Crystal; Space group; System; Method; Remark; Volume [Å³/atom]; experiment
orthorhombic Ta3B4; Immm; (001) biaxial strain, ε = +1.2%; PBEsol; -; 10.4; unstrained Ta3B4 (Immm): volume 10.30 Å³/atom (diffraction)
tetragonal Al3CoPtRu; P4mm; (001) biaxial strain, ε = -1.5%; PET-OMat-S (machine-learned potential); -; 13.1; -
rhombohedral GaAg2NiLa4; R-3m; -; PBEsol; -; 24.8; -
V3Cr2Al; P4/mmm; -; PET-OMat-S (machine-learned potential); -; 13.1; -
In3Ga2AsSb4; R3m; +0.5% biaxial strain in the (0001) plane; r2SCAN; -; 31.5; -
KFeHf2O6; Amm2; -; PET-OMat-S (machine-learned potential); not the ground state; 14.0; -
tetragonal FeCsSb; P4/nmm; P = 8 GPa; mBEEF; -; 26.0; -
rhombohedral AgCo4; R-3m; -; EAM (force field); -; 12.5; -
Zn3Sb2; R-3c; -; r2SCAN; -; 22.2; -
triclinic Ga2InSc2N5; P1; -; PET-OMAD-S (machine-learned potential); -; 10.9; -
orthorhombic SnIn5Ru6; Cmmm; (001) biaxial strain, ε = +2%; MACE-MPA-0 (machine-learned potential); -; 17.3; -
tetragonal TaBa2O4; I4/mmm; -; HSE12s; -; 15.7; -
orthorhombic UAs2; Pnma; -; PBEsol; -; 20.6; UAs2 (P4/nmm): volume 21.15 Å³/atom (diffraction)
orthorhombic MoWC; Pca21; +0.8% [001] uniaxial strain; r2SCAN; -; 12.5; -
6R-TaSe2; R3m; P = 4.5 GPa; r²SCAN+D3(BJ); -; 20.2; TaSe2 (P63/mmc) at ambient pressure: volume 21.58 Å³/atom (diffraction)
orthorhombic MgP2; Cmce; -; PBEsol; -; 18.4; -
trigonal ZrHfC2; P3m1; -; r2SCAN; -; 12.8; -
YRu2GeC; Cmcm; -; PBEsol; -; 15.3; -
cubic BiAlCa2O6; Fm-3m; -; PBEsol; -; 12.0; -
Sr3Al2In4; C2/m; -; HSE06; -; 29.2; -
monoclinic NbTa2AsO10; Cm; -; PBEsol; -; 12.7; -
Cd5SSeTe3; R3m; R3m order with 21% unlike pairs; r2SCAN; -; 31.9; -
rhombohedral InNaO2; R-3m; -2.4% [1-100] uniaxial strain; PBEsol; -; 12.3; -
monoclinic Ga2ZnCu2S5; Cm; -; PBEsol; -; 18.5; -